First-principles data

| Crystal | Symmetry | Case | Method | Remark | Result | measured |
|---|---|---|---|---|---|---|
| In₂GaSbAs₂ | P3m1 | neutral vacant gallium site (next to 1 As and 3 Sb), 48-atom cell, from the pure elements | DFT (PBE) | doubtful | formation enthalpy 2.1 eV | - |
| (010)-oriented PtPd₂Ni₃Si₃ surface | Amm2 | 10.5 Å film | DFT (PBEsol) | - | E_surf 2.0 J m⁻² | - |
| ZrTaB₄ | P6/mmm | molybdenum substituting for zirconium, 1 in 4 | DFT (PBE) | - | electronic density of states near the Fermi level (within about 0.4 eV) 0.280 states/eV per atom | - |
| FeTeS | Pmn2₁ | - | MACE-MPA-0 (machine-learned potential) | doubtful: it relaxed to a cell whose proportions differ from the given one's by over 8% | softest optical mode frequency at q = 0 (negative if unstable) 92.06 cm-1 | - |
| Pb2SSe | R-3m | neutral Pb-on-Se antisite, 52-atom cell, from the pure elements | DFT (PBEsol) | doubtful | formation enthalpy 2.9 eV | - |
| ThSc3 | Pm-3m | - | DFT (r2SCAN) | - | calculated density 5.732 g cm⁻³; mean nearest-neighbour distance 3.350 Å; lattice parameter a 4.737 Å; mean nearest-neighbour (NN) distance of thorium for a coordination number of 12 3.350 Å; mean nearest-neighbour (NN) distance of scandium for a coordination number of 12 3.350 Å | - |
| (11-20)-oriented InBPAs surface | P3m1 | 7.4 Å film | revPBE | - | E_vac − E_VBM 4.7 eV | - |
| C40 TaSi2 | P6422 | - | DFT (PBEsol) | - | formation energy per atom -0.6 eV/atom | formation enthalpy = -27.9 kcal/mol (298 K) |
| (100)-oriented Be₂Cd₃S₄Te surface | I-4m2 | 3.9 Å film | DFT (PBEsol) | - | E_vac − E_VBM 4.4 eV | - |
| (100)-oriented ScAlPAs surface | Pmn2₁ | 6.1 Å film | DFT (r2SCAN) | - | CBM depth below vacuum 3.8 eV | - |
| (001)-oriented MnFe₂CoNi₂ surface | P2/m | 6.1 Å film | DFT (PBE) | - | total magnetic moment per atom 2.1 μB/atom | - |
| Co2B | I4/mcm | (101) surface, 4.8 Å film | DFT (PBE) | - | electron work function 4.7 eV | - |
| (110)-oriented HfSiTe₄ surface | Cmc2₁ | 7.6 Å film | hybrid DFT (HSE06) | - | E_vac − E_VBM 5.1 eV | - |
| In₄TeSeS₂ | Cm | nanosheet, 2 layers | HSE06@PBE | doubtful | E_vac − E_VBM 5.8 eV | - |
| (11-20)-oriented TiMoN₂ surface | P-6m2 | 7.0 Å film | DFT (r2SCAN) | - | electron work function 3.3 eV | - |
| CdZn₂In₂O₆ | R3m | - | DFT (PBEsol) | - | formation energy per atom -1.4 eV/atom | - |
| WSSe | R3m | - | MS2 | - | computed band-gap energy 0.9 eV | WSSe (R3m): optical gap = 1.84 eV (film, 1 layer, photoluminescence band centre) |
| (110)-oriented Cu₄Zn surface | I4/m | 4.1 Å film | r²SCAN+D4 | doubtful: it includes the strain energy of another functional's geometry | E_surf 2.1 J m⁻² | - |
| (11-20)-oriented MoP surface | P-6m2 | 6.4 Å film | DFT (LDA) | doubtful: it includes the strain energy of another functional's geometry | E_surf 2.7 J m⁻² | - |
| GeSi2 | Cm | - | DFT (PBEsol) | - | lattice parameter a 6.741 Å; cell length b 11.68 Å; c 6.738 Å; conventional unit cell angle β 109.5 deg | - |
| (001)-oriented Co₂P surface | Pnma | 9.8 Å film | DFT (PBEsol) | - | electronic density of states near the Fermi level (within about 0.2 eV) 1.233 states/eV per atom | - |
| Heusler FeCo₂In | Fm-3m | - | MACE-MPA-0 (machine-learned potential) | - | volume 13 Å³ per atom | volume = 11.67 Å³/atom (diffraction) |
| CaCdI4 | P2/m | sheet, 1 layer | PBE+D3(BJ) | - | electron effective mass m* 0.44 m_0 | - |
| BiAsF10 | P4/m | - | PBE+D3(BJ) | - | direction-averaged optical dielectric constant 2.401; orientationally averaged refractive index in the long-wavelength limit 1.550; birefringence (ne − no) 0.076 | - |
| spinel CdIn₂O₄ | Fd-3m | neutral indium-on-cadmium antisite, 28-atom cell | DFT (PBEsol) | - | mean outward NN displacement Δr around the defect -0.069 Å; largest displacement of a host atom 0.070 Å | - |
| RbNaO2 | Pmmn | - | MACE-MPA-0 (machine-learned potential) | - | volume 18 Å³ per atom | - |
| HfNbZr₂Ti₂N₆ | Pm | tin substituting for zirconium (site 1 of 2), 1 in 4 | SevenNet-0 (machine-learned potential) | - | energy of substitution 5.8 eV | - |
| (100)-oriented CsScF₄ surface | I-4m2 | 16.2 Å film | DFT (PBE) | - | E_vac − E_VBM 7.9 eV | - |
| Th₂AsP | P4/mmm | - | DFT (r2SCAN) | - | electronic density of states near the Fermi level (within about 0.4 eV) 0.679 states/eV per atom; arithmetic mean of the Voigt and Reuss shear moduli 37.70 GPa; Young's modulus (Voigt–Reuss–Hill average) 101.0 GPa; mixing energy relative to ThP and ThAs in the Pm-3m structure 11.16 meV/atom; Hill-averaged Poisson ratio 0.340; longitudinal sound speed in the polycrystalline material 3.927 km s⁻¹ | - |
| (11-20)-oriented α-CuGaO₂ surface | - | 7.4 Å film | r²SCAN+D4 | - | E_surf 1.4 J m⁻² | - |
| (001)-oriented NiSi surface | Pmmn | 9.4 Å film | rVV10 | doubtful: it includes the strain energy of another functional's geometry | E_surf 1.8 J m⁻² | - |
| (11-20)-oriented 1T-PtTe₂ surface | - | 4.1 Å film | DFT (PBE) | - | electron work function 3.8 eV | PtTe2 (1T, P-3m1): work function = 4.65 eV (single crystal, (001) face, ultraviolet photoelectron spectroscopy) |